Computed values

## rhombohedral Ga<sub>4</sub>PAsSb<sub>2</sub> [R3m], at 6 GPa
r2SCAN results
lowest Γ-point phonon frequency excluding acoustic modes (imaginary reported as negative): 38.90 cm⁻¹

## Sr2ScO3H [I4mm]
r2SCAN results
calculated direct band gap: 4.910 eV

## ScGaAl2N4 [Pmm2], +4.5% biaxial strain in the (001) plane
PBEsol results
strain-induced change in total energy: 24.10 meV per atom
average in-plane normal stress (+ tensile, − compressive): 6.896 GPa

## In2PSb [C2/m]
PBEsol results
DOS near E<sub>F</sub> (about ±0.2 eV): 0.465 states/eV per atom
avg. Fermi velocity v<sub>F</sub>: 8.155 10⁵ m/s
VRH shear modulus G: 21.99 GPa
isotropic Young's modulus in the Voigt–Reuss–Hill (VRH) scheme: 59.35 GPa
ν<sub>VRH</sub>: 0.350
speed of sound (longitudinal, polycrystalline): 3.777 km s⁻¹

## trigonal AlGa<sub>2</sub>InAs<sub>4</sub> [P3m1]
GW (G0W0 from HSE06) results
calculated electronic band gap: 1.38 eV

## rhombohedral In<sub>2</sub>Ga<sub>3</sub>As<sub>3</sub>Bi<sub>2</sub> [R3m], on the lattice of In2Ga3As3Sb2
TPSS results
DOS near E<sub>F</sub> (about ±0.2 eV): 0.103 states/eV per atom

## orthorhombic MoNbTi [Imma]
HSEsol results
calculated electronic band gap: 0.00 eV

## orthorhombic Mg<sub>2</sub>RaSeS<sub>2</sub> [Immm]
PBEsol results
calculated electronic band gap: 1.87 eV

## monoclinic SnCu<sub>4</sub>SiS<sub>6</sub> [Cm], -3.6% biaxial strain in the (001) plane
HSE06 results
atomic volume: 18.2 Å³/atom

## hexagonal Ge<sub>5</sub>C [P-6m2]
r2SCAN results
lowest Γ-point phonon frequency excluding acoustic modes (imaginary reported as negative): 45.77 cm⁻¹

## orthorhombic Ag<sub>3</sub>CoLa<sub>2</sub>Si<sub>4</sub> [C222]
SevenNet-0 (machine-learned potential) results
remark: not the ground state
transverse sound velocity v<sub>t</sub> of the polycrystalline aggregate: 2.228 km s⁻¹
Θ<sub>D</sub> (elastic): 278.8 K

## Pb2Sc2STe4 [R3m]
rVV10 results
heat of formation: -0.80 eV/atom

## rhombohedral Al<sub>2</sub>In<sub>3</sub>As<sub>3</sub>Sb<sub>2</sub> [R3m]
r2SCAN results
lowest Γ-point phonon frequency excluding acoustic modes (imaginary reported as negative): 29.98 cm⁻¹

## scheelite-type lutetium orthovanadate, -0.5% biaxial strain in the (110) plane
r2SCAN+D3(BJ)-ATM results
average high-frequency dielectric constant: 4.864
directionally averaged long-wavelength refractive index: 2.206

## rhombohedral zinc hexafluorozirconate [R-3]
HSE06 results
calculated direct band gap: 8.664 eV

## L12 Ir<sub>3</sub>Ti
LDA results
atomic volume: 13.8 Å³/atom
experiment: volume 14.36 Å³/atom (diffraction)

## monoclinic Ga<sub>5</sub>P<sub>3</sub>As<sub>2</sub> [Cm], at 2 GPa
PBEsol results
calculated electronic band gap: 1.24 eV
experiment: GaAs0.4P0.6 (alloy, F-43m) at ambient pressure: band gap 2.1 eV (300 K)

## BeAgVO4 [I-4]
mBJ results
m<sub>e</sub>*: 4.46 m₀

## trigonal Zn<sub>2</sub>Pd<sub>2</sub>Sc [P-3m1]
PET-OMAD-S (machine-learned potential) results
remark: doubtful: the cell is unstable against strain in DFT
K<sub>0</sub>: 108 GPa

## tetragonal Ga<sub>4</sub>NAs<sub>2</sub>Sb [I-4]
PBEsol results
heat of formation: -0.16 eV/atom

## tetragonal TiHfSi<sub>2</sub>S<sub>8</sub> [I-4m2]
PBEsol results
remark: doubtful
m<sub>e</sub>*: 1.60 m₀

## BaSrMo2O8 [Pm]
r2SCAN results
remark: without LO-TO splitting
highest Γ-point phonon frequency: 924 cm⁻¹
experiment: BaSrMo2O8 (alloy, I41/a): highest zone-centre phonon 892 cm⁻¹ (FT-Raman)

## trigonal Gd<sub>3</sub>Te<sub>2</sub>Se [P-3m1]
PBEsol results
remark: not the ground state
DOS near E<sub>F</sub> (about ±0.2 eV): 1.452 states/eV per atom
spin polarization near the Fermi level: -66.14 %
VRH shear modulus G: 33.18 GPa
isotropic Young's modulus in the Voigt–Reuss–Hill (VRH) scheme: 85.15 GPa
single-crystal elastic constant C11: 108.6 GPa
single-crystal elastic constant C12: 32.45 GPa

## cubic AlSrF<sub>6</sub> [Fm-3m], +3.6% biaxial strain in the (001) plane, other dimensions held
HSE06 results
lowest Γ-point phonon frequency excluding acoustic modes (imaginary reported as negative): 51.49 cm⁻¹